Calculated properties

rock-salt silver chloride by B3LYP => εs 17.6; vs measured: static permittivity 12.3 (cerargyrite)
sodium aluminum fluoride (Na3AlF6) (space group P21/c, #14) by revPBE+D3 => εs 6.5; vs measured: static permittivity 8.1 (cryolite)
stibnite Sb2S3 (space group Pnma) by hybrid DFT (HSE06) => εs 68.0; vs measured: static permittivity 15 (stibnite, in the basal plane, 298 K, at 1 kHz)
rock-salt cesium fluoride (space group Fm-3m, #225) by PBE+D3 => εs 9.7; vs measured: static permittivity 8.108 (300 K)
BaMgF4 (space group Cmc21) by DFT-PBEsol => εs 12.0; vs measured: BaMgF4 (Cmc21): static permittivity 10 (film)
orthorhombic bismuth tantalate by DFT-PBEsol => εs 57.9; vs measured: BiTaO4 (phase not stated): static permittivity 43.5 (ceramic, at microwave frequency)
LTB (Li2B4O7) (space group I41cd, #110) by HSEsol => εs 5.8; vs measured: static permittivity 8.2 (single crystal, surface-wave substrate)
1T-zirconium disulfide (space group P-3m1, #164) by DFT (r2SCAN) => εs 29.9; vs measured: static permittivity 34.5 (CdI2 type, in the basal plane, 298 K, from oscillator fit to reflectance, infrared reflectance)
melilite-type Ca2ZnSi2O7 by r²SCAN+D4 => εs 10.5; vs measured: static permittivity 11 (polycrystal, microwave measurement)
Ba2ZnWO6 (space group Fm-3m) by r²SCAN+D4 => εs 30.5; vs measured: static permittivity 28.1 (ceramic, at 8 GHz, sintered at 1340 C)
α-SnSe (space group Pnma) by r²SCAN+rVV10 => εs 30.5; vs measured: static permittivity 45 (orthorhombic, distorted NaCl)
B2 cesium bromide by PBE0 => εs 8.5; vs measured: static permittivity 6.67